At the DFT-HSE06 level, sodium tetrathiotantalate (#121) shows a calculated Eg of 3.77 eV.
According to DFT-PBEsol, a (311) slab of platinum (3.5 Å thick layer) has a calculated Eg of 0.00 eV. Measurements on bulk Pt (Fm-3m) find a band gap of 0 eV (a metal, no gap).
According to DFT-PBEsol, a (100) slab of stannite copper cadmium germanium sulfide (8.2 Å thick layer) has a calculated Eg of 0.78 eV. As measured, bulk Cu2CdGeS4 (orthorhombic, Pmn21) has a band gap of 2.05 eV.
At the DFT-HSE06 level, AuAlS2 (R-3m) shows a calculated Eg of 2.48 eV.
According to v2-sregTM, an isolated sheet of Sb3 Se8 V1 (#166) (thickness 1 layer) has a calculated Eg of 0.00 eV.
At the r²SCAN+SOC level, H1 K1 Sn1 (#11) shows a calculated Eg of 0.64 eV.
At the r²SCAN+SOC level, a (11-20) slab of Ag1 Pt1 Ru2 (#160) (5.4 Å thick layer) shows a calculated Eg of 0.00 eV.
At the DFT-HSE06 level, a sheet of WSnS2Se2 (Cm) (3 layers) shows a calculated Eg of 0.00 eV.
At the DFT-HSE06 level, a (110) slab of Ag1 Al1 La1 Y1 (#216) (5.2 Å thick layer) shows a calculated Eg of 0.00 eV.
According to optB88-vdW, a (010) slab of Cl5 Cs2 Tl3 (#12) (9.1 Å thick layer) has a calculated Eg of 3.55 eV.
According to DFT-HSE06, a (010) slab of Al1 Ge1 Sc1 (#63) (19.6 Å thick layer) has a calculated Eg of 0.00 eV.
According to DFT-HSE06, a (010) slab of Au1 Co1 S2 (#13) (16.6 Å thick layer) has a calculated Eg of 0.68 eV.
According to GAM, a (11-20) slab of cadmium sulfide (#160) (4.1 Å thick layer) has a calculated Eg of 2.42 eV. In the lab, bulk CdS (P63mc) shows a band gap of 2.4 eV (295 K).
According to revM06, Cd3Hg2Se2Te3 (Cm) has a calculated Eg of 1.90 eV.
According to DFT-HSE06, a (010) slab of Al1 As1 Ga2 Te3 (#8) (10.2 Å thick layer) has a calculated Eg of 1.29 eV.
According to LDA (VWN), ordered MoGe0.5Si1.5 (#99) has a calculated Eg of 0.00 eV.
At the rVV10 level, Hf2 P5 Ti2 (#12) shows a calculated Eg of 0.00 eV.
At the DFT-HSE06 level, a (100) slab of Ba1 Ga2 Ni3 (#2) (8.2 Å thick layer) shows a calculated Eg of 0.00 eV.
At the HSE06+D3(BJ) level, Ta2WMo2S10 (Cm) shows a calculated Eg of 0.00 eV.
According to HSE12s, Ge1 La1 Ti1 (#129) has a calculated Eg of 0.00 eV.
At the vdW-DF-cx level, ordered Hf0.5Ti0.5Se2 (#74) shows a calculated Eg of 0.00 eV.
According to DFT-PBEsol, the (10-11) surface of NiCu (R-3m) (4.3 Å film) has a calculated Eg of 0.00 eV.
According to DFT-r2SCAN, a (11-20) slab of Br6 Cd1 In1 Tl1 (#149) (7.0 Å thick layer) has a calculated Eg of 3.28 eV.
According to DFT-HSE06, Ni2 S4 Sn1 (#227) has a calculated Eg of 0.00 eV.
At the DFT-HSE06 level, the (001) surface of RhAs2 (P21/c) (5.6 Å film) shows a calculated Eg of 0.00 eV. Experiment gives bulk RhAs2 (P21/c) an optical gap of 1.15 eV (300 K, direct).
According to mBEEF, the (10-10) surface of Co3Ni3Cu (P63/m) (11.3 Å film) has a calculated Eg of 0.00 eV.
At the vdW-DF-cx level, scandium(III) sulfide (#167) shows a calculated Eg of 1.52 eV. In experiments on Sc2S3 (Fddd), the band gap is 2.8 eV.
According to DFT-HSE06, Rb2LiDyBr6 (P4/mmm) has a calculated Eg of 3.80 eV.
At the DFT-HSE06 level, Pb4 Se3 (#12) shows a calculated Eg of 0.00 eV.
At the DFT-PBEsol level, a (100) slab of ordered InP0.25As0.75 (#31) (10.7 Å thick layer) shows a calculated Eg of 0.74 eV.
According to PBEsol+U, a (100) slab of Ag1 O6 V2 (#2) (10.4 Å thick layer) has a calculated Eg of 0.00 eV.
According to DFT-HSE06, rubidium hexabromotellurate (#87) has a calculated Eg of 2.84 eV. Measurements on Rb2TeBr6 (Fm-3m) find an optical gap of 2.07 eV (powder, UV-visible absorption edge).